Task: estimate the HSE result for TiSi3O8 [P3m1].
Answer: calculated E$_g$ 6.05 eV

Task: estimate the PET-OMat-S (machine-learned potential) result for RhCu$_3$ [R$\bar{3}$m].
Answer: G$_{Hill}$ 65.93 GPa, polycrystalline Young's modulus (Hill) 174.4 GPa, elastic stiffness constant C$_{11}$ 280.4 GPa, elastic stiffness constant C$_{12}$ 120.1 GPa, elastic stiffness constant C$_{13}$ 100.5 GPa and elastic stiffness constant C$_{33}$ 272.8 GPa

Task: estimate the GGA-PBE result for Ta3NiC4 [Immm].
Answer: cell volume per atom 10.3 Å³ per atom

Task: estimate the PET-OMAD-S (machine-learned potential) result for In$_2$BSbAs$_2$ [Imm2] (under biaxial strain of -2.25% in the (001) plane).
Answer: cell volume per atom 23.6 Å³ per atom

Task: estimate the GGA-PBEsol result for ZrTiNb$_4$N$_6$ [C2] (at a pressure of 3 GPa).
Answer: calculated E$_g$ 0.00 eV

Q: What does GGA-PBEsol give for a sheet of Sn3GeS8 (+1% uniaxial strain along a shortest lattice vector)?
A: The ionization potential (IP) is 6.65 eV.

Task: estimate the PET-MAD-S 1.6+D3(BJ) (machine-learned potential) result for SrPbTi$_2$O$_6$ [P4/mmm] (ordering with P4/mmm symmetry, 67% of pairs unlike) (remark: doubtful: the cell's symmetry or starting geometry may have kept it from a lower structure).
Answer: ΔE vs. I$\bar{4}$2m order -2.086 meV/atom

Task: estimate the PBE+U result for AgCu$_3$V$_2$F$_{12}$ [Cmmm].
Answer: largest local magnetic moment (spin contribution) 1.890 Bohr magnetons

Task: estimate the r²SCAN result for Mg$_3$ZnSe$_4$ [P4/mmm].
Answer: electron effective mass m* 0.27 m_0

Task: estimate the r2SCAN+rVV10 result for SrCaZr2O6 [P4/mmm].
Answer: cell volume per atom 14.0 Å³ per atom

Q: What does LDA give for Mo$_4$RuCo [R$\bar{3}$m]?
A: The E$_{form}$ is 0.71 eV per atom.

Q: What does r2SCAN+D3(BJ) give for β-BiI?
A: The a is 14.83 Å, the b-axis length is 4.374 Å, the cell length c is 10.62 Å, the density is 6.822 g/cc, the mean distance to the closest neighbouring atom is 3.081 Å and the lattice parameter β (conventional cell) is 108.4 degrees.
Experimentally, BiI (C2/m) has a = 14.386, b = 4.43, c = 10.493 Å (on the paper's own axes).

Q: What does HSE give for BaAl$_2$HfO$_6$ [P4/mmm]?
A: The calculated lowest direct bandgap is 3.900 eV.

Task: estimate the GGA-PBE result for trigonal YOF (under biaxial strain of -2.4% in the (0001) plane).
Answer: hole effective mass m$_h$* harmonically averaged over directions 3.106 m_0

Q: What does GGA-PBE give for Ca$_3$Zr$_3$Sn$_2$C$_2$ [P$\bar{4}$m2] (under biaxial strain of +1% in the (100) plane)?
A: The cell volume per atom is 21.8 Å³ per atom.

Q: What does GW (G0W0 from PBE) give for WSSe [P-3m1] (remark: doubtful)?
A: The calculated E$_g$ is 0.00 eV.
In experiments on WSSe (P3m1), the optical gap is 1.84 eV (film, 1 layer, photoluminescence band centre).

Task: estimate the SevenNet-0 (machine-learned potential) result for TaSi$_4$C$_5$ [R3m] (remark: without LO-TO splitting).
Answer: ω$_{max}$(Γ) 818 cm⁻¹

Q: What does GGA-PBE give for a free-standing 2D crystal of InTeI (uniaxial ε = +3% along the shortest lattice translation)?
A: The in-plane transverse strain is -0.794 %.

Q: What does GGA-PBE give for Cs$_5$RbCl$_6$ [P2/m]?
A: The density is 3.686 g/cc, the mean distance to the closest neighbouring atom is 3.573 Å, the a is 9.315 Å, the b-axis length is 4.164 Å, the cell length c is 11.79 Å and the lattice parameter β (conventional cell) is 108.4 degrees.

Task: estimate the GGA-PBEsol result for GaSb [I$\bar{4}$m2].
Answer: cell volume per atom 22.7 Å³ per atom

Task: estimate the GGA-PBEsol result for WS$_3$ [P4/ncc].
Answer: E$_{form}$ -0.33 eV per atom

Task: estimate the RPBE result for LiSrTiH$_6$ [F$\bar{4}$3m] (uniaxial ε_[111] = -3%, ε$_⊥$ = 0).
Answer: largest local magnetic moment (spin contribution) 0.726 Bohr magnetons

Q: What does GGA-PBE give for MgCd$_2$Se$_3$ [P3m1] (remark: doubtful)?
A: The static relative permittivity is 10.1.

Task: estimate the GGA-PBEsol result for wadsleyite (Mg2SiO4) [Imma] (+1% uniaxial strain along [001]).
Answer: a 5.700 Å, b-axis length 11.43 Å, cell length c 8.344 Å, density 3.437 g/cc, mean distance to the closest neighbouring atom 1.788 Å and smallest first-neighbour distance of magnesium 2.018 Å
Experimentally, Mg2SiO4 (Imma) has a = 5.698, b = 11.438, c = 8.257 Å (diffraction, on the paper's own axes). Experimentally, unstrained Mg2SiO4 (wadsleyite, Imma) has a density of 3.47 g/cm³.

Task: estimate the r²SCAN result for orthorhombic ZnGeN$_2$ [Pna2$_1$].
Answer: cell volume per atom 11.3 Å³ per atom
Experiment gives ZnGeN2 (Pna21) a volume of 11.40 Å³/atom (diffraction).

Task: estimate the HSEsol result for CaMn$_2$O$_4$ [C2/c].
Answer: calculated E$_g$ 3.76 eV

Task: estimate the PW91 result for Pt [Fm$\bar{3}$m].
Answer: density of states within about 0.2 eV of the Fermi energy 1.901 states/eV per atom and mean magnitude of the group velocity on the Fermi surface 3.985 10⁵ m/s

Task: estimate the GGA-PBE result for Sn2CSi [Pmm2].
Answer: density of states within about 0.2 eV of the Fermi energy 0.464 states/eV per atom and mean magnitude of the group velocity on the Fermi surface 6.013 10⁵ m/s

Q: What does GGA-PBE give for Pb2SnTiO6 [R3m] (+2% biaxial strain in the (0001) plane, other dimensions held) (remark: without LO-TO splitting)?
A: The ω$_{max}$(Γ) is 695 cm⁻¹.

Q: What does GGA-PBE give for V$_6$Mn$_{16}$Rh$_7$ [Fm$\bar{3}$m]?
A: The total magnetic moment per atom is 1.31 Bohr magnetons per atom.

Task: estimate the PET-OMat-S (machine-learned potential) result for MnFeNi$_2$ [I$\bar{4}$m2].
Answer: E$_{form}$ -0.01 eV per atom

Q: What does SCAN give for SrCaAl$_2$O$_6$ [P4/mmm] (at a pressure of 6 GPa)?
A: The calculated E$_g$ is 0.00 eV.